First-principles data

Mg3CdBeSeTe4 (Cm); DFT-PBEsol; mass per unit volume 4.411 g/cm3; mean nearest-neighbour distance 2.594 Å; cell parameter a 23.09 Å; lattice parameter b 4.319 Å; unit cell dimension c 6.136 Å; lattice parameter β (conventional cell) 105.3 °
sodium oxide (NaO) (Cmce); SevenNet-0 (machine-learned potential); volume per atom 14 Å³/atom; vs experiment: NaO (P-62m): volume = 12.48 Å³/atom (diffraction)
TaNbC2 (Pm); DFT (LDA); computed band gap Eg 0.0 eV
C8H5BrN2O6 (P-1); DFT (LDA) (remark: doubtful); directionally averaged hole effective mass (harmonic mean) 5.980 m_e
HfRh6Ga (P4/mmm); hybrid DFT (HSE06); computed band gap Eg 0.0 eV
PuIn2 (Fd-3m); hybrid DFT (HSE06) (remark: doubtful; without LO-TO splitting); highest-frequency Γ mode without LO–TO splitting 234 cm-1
SrPtO3 (P63/mmc); WC (remark: doubtful: it includes the strain energy of another functional's geometry); heat of formation -1.6 eV/atom
FeSeO (P21/c); PET-OMat-S (machine-learned potential); bulk modulus B 69 GPa